DFT results

## I1 Mo3 S3 (space group R-3), neutral Mo vacancy, 28-atom host supercell
vdW-DF-C09 results
mean density of states in a window of roughly ±0.4 eV centred on E_F: 0.438 states/eV per atom

## Cl4 O1 Os1 Tl1 (space group C2/m), two-dimensional structure, 1-layer
r2SCAN+rVV10 results
cleaving energy: 0.30 J/m^2

## chromium palladium phosphide CrPdP (space group P-62m), (10-10) surface, 10.9-Å-thick slab
PBEsol results
mean density of states in a window of roughly ±0.2 eV centred on E_F: 0.439 states/eV per atom
spin polarisation in the vicinity of the Fermi level: 52.81 %
highest spin magnetic moment among all atomic sites: 3.172 μ_B

## indium gallium aluminum phosphide InGa2AlP4 (space group P3m1)
PBEsol results
computed largest energy gap near the Fermi level: 0.993 eV
computed energy of the lowest unoccupied state relative to the highest occupied state: 0.993 eV

## Be4 Cd1 S2 Te6 Zn3 (space group Fmm2)
MACE-MPA-0 (machine-learned potential) results
Hill-averaged shear modulus G_H: 24.24 GPa
VRH-averaged elastic modulus E: 63.24 GPa
frequency of the highest optical mode at Γ in the computed cell: 518.9 1/cm
ΔH_mix relative to Be2Cd2STe3 (Pmm2) and Be2Zn2STe3 (Pmm2): 7.544 meV/atom
ν_H: 0.305
polycrystalline P-wave velocity: 4.170 km s⁻¹

## ordered ZnSe0.4Te0.6 (space group Imm2), (100) surface, 4.2-Å-thick slab
r²SCAN results
surface energy per unit area: 0.27 J/m^2

## MgCN2 (space group P63/mmc), (11-20) surface, 8.1 Å film
HSEsol results
computed band-gap energy: 4.29 eV

## V2Ni13 (space group P-1)
HSE06 results
remark: doubtful: it includes the strain energy of another functional's geometry
E_form: 0.07 eV per atom

## Cd3 Se1 Te2 (space group P2), neutral Se on the Te site (site 1 of 3), 24-atom cell, chemical potentials of the pure elements
PBEsol results
remark: doubtful: it relaxed to a cell whose proportions differ from the given one's by over 8%
energy of formation: -0.32 eV

## Al3NP2 (space group P-4m2), O substituting for P (site 3 of 3), 1 in 16
AK13 results
remark: doubtful
total magnetic moment per cell: 0.144 μ_B
highest spin magnetic moment among all atomic sites: 0.010 μ_B

## Ge4 N3 Sc10 (space group I4/mmm), N-site S (site 1 of 2), 1-in-6 replacement
HSE06 results
energy of substitution: 2.66 eV

## hafnium tantalum carbide Hf4Ta3C7 (space group C2/m)
PET-MAD-S 1.6 (machine-learned potential) results
Hill-averaged shear modulus G_H: 157.3 GPa
VRH-averaged elastic modulus E: 385.5 GPa
frequency of the highest optical mode at Γ in the computed cell: 641.2 1/cm
ν_H: 0.225
polycrystalline P-wave velocity: 5.740 km s⁻¹
transverse wave speed c_T in a polycrystalline solid: 3.418 km s⁻¹

## S1 Sb2 Y3 (space group P-3m1)
HSEsol results
mean density of states in a window of roughly ±0.4 eV centred on E_F: 0.244 states/eV per atom

## lutetium orthovanadate (space group P2/c), (001) surface, 10.1-Å-thick slab
HISS results
computed minimum direct band gap: 4.570 eV
measured: bulk LuVO4 (I41/amd): band gap 3.87 eV (luminescence excitation spectra)

## lanthanum ruthenium iron silicide LaRuFeSi2 (space group I-4m2)
PBEsol results
volume per atom: 16.6 A^3/atom

## cesium mercury phosphide Cs4HgP2 (space group R-3m), (11-20) surface, 6.1-Å-thick slab
HSE06 results
surface energy per unit area: 0.15 J/m^2